First-principles data

At the GGA-PBE level, zinc-blende InSb (space group F-43m) shows an arithmetic mean of the Voigt and Reuss shear moduli of 19.49 GPa, a Hill Young's modulus E$_{H}$ of 49.68 GPa, a C11 of 54.17 GPa, a C12 of 27.97 GPa and a C44 of 25.44 GPa. In the lab, it shows a shear modulus of 22.1 GPa (isotropic average of measured elastic constants), a Young's modulus of 61.9 GPa (zincblende, isotropic polycrystal average), a C11 of 64.7 GPa (single crystal, 298 K), a C12 of 36.5 GPa (cubic) and a C44 of 30.2 GPa (ZnS type, single crystal, adiabatic).
According to PET-OMat-S (machine-learned potential), cubic dicalcium germanide (Ca$_{2}$Ge) (space group Fm$\bar{3}$m) has an arithmetic mean of the Voigt and Reuss shear moduli of 22.06 GPa, a Hill Young's modulus E$_{H}$ of 54.10 GPa, a C11 of 73.93 GPa, a C12 of 12.42 GPa, a C44 of 17.62 GPa and a ν$_{VRH}$ of 0.226.
At the MACE-MPA-0 (machine-learned potential) level, orthorhombic PbRuO$_{4}$ (space group Cmmm) shows an arithmetic mean of the Voigt and Reuss shear moduli of 46.52 GPa and a Hill Young's modulus E$_{H}$ of 121.7 GPa.
At the SevenNet-l3i5+D3(BJ) (machine-learned potential) level, hexagonal gallium monoarsenide (GaAs) (space group P6$_{3}$mc) (lattice parameters set to InAs values) shows an arithmetic mean of the Voigt and Reuss shear moduli of 25.22 GPa, a Hill Young's modulus E$_{H}$ of 52.64 GPa, a C11 of 53.28 GPa, a C12 of 2.05 GPa, a C13 of 1.81 GPa and a C33 of 55.20 GPa. Experimentally, unstrained GaAs (phase not stated) has a shear modulus of 46.6 GPa (isotropic average). Experimentally, unstrained GaAs (zincblende, F-43m) has a Young's modulus of 120 GPa.
According to PET-OMat-S (machine-learned potential), TaCrP8 (space group C2) has an arithmetic mean of the Voigt and Reuss shear moduli of 66.03 GPa and a Hill Young's modulus E$_{H}$ of 166.2 GPa.
At the optB88-vdW level, gallium(III) antimonide (GaSb) (remark: doubtful) shows an arithmetic mean of the Voigt and Reuss shear moduli of 27.23 GPa, a Hill Young's modulus E$_{H}$ of 67.41 GPa, a C11 of 68.41 GPa, a C12 of 30.03 GPa, a C44 of 34.44 GPa and a ν$_{VRH}$ of 0.238. In experiments on GaSb (F-43m), the shear modulus is 34.2 GPa (isotropic average of measured elastic constants), the Young's modulus is 76 GPa (sphalerite), the C11 is 88.34 GPa (single crystal, 300 K), the C12 is 40.33 GPa (cubic, single crystal, 298 K), the C44 is 43.22 GPa (single crystal, 300 K) and the Poisson's ratio is 0.31 (zincblende).
According to PET-OMat-S (machine-learned potential), IrNiCu (space group P3m1) has an arithmetic mean of the Voigt and Reuss shear moduli of 95.87 GPa, a Hill Young's modulus E$_{H}$ of 249.9 GPa, a C11 of 392.8 GPa, a C12 of 156.0 GPa, a C13 of 122.9 GPa and a C33 of 331.4 GPa.
At the PET-OMat-S (machine-learned potential) level, delafossite silver aluminium oxide (space group R$\bar{3}$m) shows an arithmetic mean of the Voigt and Reuss shear moduli of 66.98 GPa, a Hill Young's modulus E$_{H}$ of 175.0 GPa, a C11 of 282.3 GPa, a C12 of 75.28 GPa, a C13 of 56.94 GPa and a C33 of 430.8 GPa.